{"compound": "cubic copper monosulfide", "space_group": "F4̄3m, no. 216", "method": "PBEsol with the coupling to phonons", "Sommerfeld coefficient γ [mJ/(mol K²)]": 5.93}
{"compound": "Li8ThO6", "space_group": "R-3", "method": "r²SCAN", "electron effective mass [m_e]": 0.71}
{"compound": "CaNi2Ge2", "space_group": "I4/mmm", "method": "anisotropic Eliashberg theory in PBEsol", "superconducting temperature by anisotropic Eliashberg theory [K]": 0.3}
{"compound": "rock-salt PbTe", "space_group": "Fm-3m", "method": "r2SCAN+rVV10", "density [g/cm³]": 8.10, "energy above competing phases [meV/atom]": -284, "cohesive energy [eV/atom]": 3.27, "observed": "density = 8.164 g/cm³ (altaite, 293 K), cohesive energy = 465 kJ/mol (heats of formation)"}
{"compound": "rock-salt terbium monosulfide", "method": "linear response in r2SCAN", "electron-phonon coupling λ": 0.70}
{"compound": "cubic PdAs", "space_group": "Pm3̄m, no. 221", "method": "r²SCAN", "formation energy [eV/atom]": -0.12}
{"compound": "Mg2P2Se6", "space_group": "P-31m", "method": "r2SCAN+rVV10", "density-of-states mass of the electrons [mₑ]": 1.24, "electron mass in the lightest direction [mₑ]": 0.43, "electron mass in the heaviest direction [mₑ]": 2.01, "electrons' distance to the next band at their edge [eV]": 0.08, "density-of-states mass of the holes [mₑ]": 1.39, "hole mass in the lightest direction [mₑ]": 0.58}
{"compound": "α-lithium gallium oxide", "system": "gap: G0W0", "method": "the Bethe-Salpeter equation (on r2SCAN's bands, from G0W0's gap)", "calculated photon energy of the first bright exciton (counted from G0W0's gap) [eV]": 6.69}
{"compound": "tetragonal gallium(I) tetrachloroaluminate", "space_group": "P4/nbm, no. 125", "method": "r2SCAN+D4", "volume [Å³/atom]": 26.6}
{"compound": "ZnNBr2", "space_group": "P2/m", "method": "r2SCAN+D4", "calculated band gap [eV]": 2.87}
{"compound": "tetragonal InKS₂", "space_group": "I4̄2d, no. 122", "method": "r²SCAN", "magnetic moment [μB/atom]": 0.00}
{"compound": "arsenopyrite iron sulfarsenide", "method": "r²SCAN", "formation energy [eV/atom]": -0.36}
{"compound": "rhombohedral PbSb₂S₄", "space_group": "R3̄m, no. 166", "method": "HSE06", "calculated least direct gap [eV]": 1.29, "density [g/cm³]": 5.15, "observed": "PbSb2S4 (zinckenite, P63): density = 5.16 g/cm³ (natural mineral, specific gravity); PbSb2S4 (zinkenite, F5_6 orthorhombic, Pnma): band gap = 1.13 eV (300 K, photoconductivity spectra)"}
{"compound": "orthorhombic Rh₂RbH₇", "space_group": "Cmmm, no. 65", "method": "r2SCAN+rVV10", "formation energy [eV/atom]": -0.13}
{"compound": "hexagonal TaInSe₂", "space_group": "P6̄m2, no. 187", "method": "r2SCAN+rVV10", "density [g/cm³]": 8.40, "energy above competing phases [meV/atom]": 26, "cohesive energy [eV/atom]": 4.82, "states at Fermi level [per eV per atom]": 0.46}
{"compound": "SrCaSi", "space_group": "Pnma", "system": "gap: HSE06, wavelength: 589, thickness: 500", "method": "an independent-particle absorption spectrum (r2SCAN, shifted to HSE06's gap)", "calculated height of the onset of absorption above the band gap [eV]": 0.03, "spread of the onset of absorption between polarisations [eV]": 0.74, "absorption coefficient at 589 nm [per μm]": 50.49, "limiting solar efficiency of a film 500 nm thick [%]": 26.4, "refractive index at 589 nm": 4.31, "birefringence at 589 nm": 0.887}
{"compound": "cubic VIn₃Se₄", "space_group": "I4̄3m, no. 217", "method": "r²SCAN", "density [g/cm³]": 5.23, "energy above competing phases [meV/atom]": 232, "cohesive energy [eV/atom]": 3.29}
{"compound": "tetragonal CuHoPH", "space_group": "P4/nmm, no. 129", "method": "scattering in proportion to the density of states in r2SCAN with spin-orbit coupling", "Seebeck coefficient without doping at 300 K, with scattering in proportion to the density of states [μV/K]": -79, "Seebeck coefficient with 10²⁰ electrons per cm³ at 300 K, with scattering in proportion to the density of states [μV/K]": -77, "Seebeck coefficient with 10²⁰ holes per cm³ at 300 K, with scattering in proportion to the density of states [μV/K]": 11}
{"compound": "hexagonal hafnium monoxide", "space_group": "P6̄2m, no. 189", "method": "PET-OMAD, quasi-harmonic to first order (on a structure that the potential relaxed and DFT didn't)", "mean linear thermal expansion at 300 K by a learned potential [10⁻⁶/K]": 7.4, "mean Grüneisen parameter at 300 K by a learned potential": 1.85, "thermal expansion along a at 300 K by a learned potential [10⁻⁶/K]": -9.3, "thermal expansion along b at 300 K by a learned potential [10⁻⁶/K]": -9.3, "thermal expansion along c at 300 K by a learned potential [10⁻⁶/K]": 40.8}
{"compound": "monoclinic WLa₂O₆", "space_group": "P2/c, no. 13", "method": "r²SCAN", "electronic permittivity": 4.57, "lowest optical vibration at Γ [cm⁻¹]": 58, "highest vibration at Γ, with the longitudinal shift [cm⁻¹]": 827, "mean frequency of the polar vibrations [cm⁻¹]": 153}
{"compound": "rhombohedral PtTe", "space_group": "R3̄m, no. 166", "method": "vdW-DF-cx", "volume [Å³/atom]": 23.9, "observed": "volume = 22.65 Å³/atom (diffraction)"}
{"compound": "chalcopyrite cadmium tin arsenide", "method": "r2SCAN+rVV10", "formation energy [eV/atom]": -0.18, "observed": "formation enthalpy = -60.7 kJ/mol"}
{"compound": "orthorhombic Al₇Cu₅Y", "space_group": "Imm2, no. 44", "method": "r²SCAN", "density [g/cm³]": 5.21, "energy above competing phases [meV/atom]": -12, "cohesive energy [eV/atom]": 4.13, "states at Fermi level [per eV per atom]": 0.23}
{"compound": "tetragonal TlCaP", "space_group": "P4/nmm, no. 129", "method": "r2SCAN+rVV10, for the best-conducting or the mean polarisation", "energy of the lowest plasmon for the best-conducting or the mean polarisation [eV]": 12.36}
{"compound": "rhombohedral Sn₃Te₂I₂", "space_group": "R3̄m, no. 166", "method": "HSE06", "calculated band gap [eV]": 0.86}
{"compound": "monoclinic TiPN₃", "space_group": "Cc, no. 9", "system": "no spin", "method": "r²SCAN", "formation energy [eV/atom]": -0.96}
{"compound": "Ba2Zn3Se", "space_group": "R-3m", "method": "r2SCAN+rVV10", "calculated band gap [eV]": 0.00}
{"compound": "monoclinic Zr₄Cs₃Se₈", "space_group": "Pm, no. 6", "method": "r2SCAN+rVV10", "density [g/cm³]": 5.27, "energy above competing phases [meV/atom]": 18, "cohesive energy [eV/atom]": 4.81, "states at Fermi level [per eV per atom]": 0.37}
{"compound": "orthorhombic indium(I) bromide", "space_group": "Cmcm, no. 63", "method": "HSE06+D3", "magnetic moment [μB/atom]": 0.00}
{"compound": "SrMg2In2", "space_group": "I4/mmm", "method": "r2SCAN+rVV10", "width of the hyperbolic range of photon energy [eV]": 0.00, "chroma C*": 15, "lightness L*": 82, "redness a*": 0.00, "yellowness b*": 15, "least plasma energy over polarisations [eV]": 4.92}
{"compound": "monoclinic phospham", "space_group": "Cc, no. 9", "method": "r2SCAN+rVV10", "density [g/cm³]": 2.63, "energy above competing phases [meV/atom]": 10, "cohesive energy [eV/atom]": 4.38}
{"compound": "chalcopyrite CuBSe₂", "method": "r²SCAN", "magnetic moment [μB/atom]": 0.00}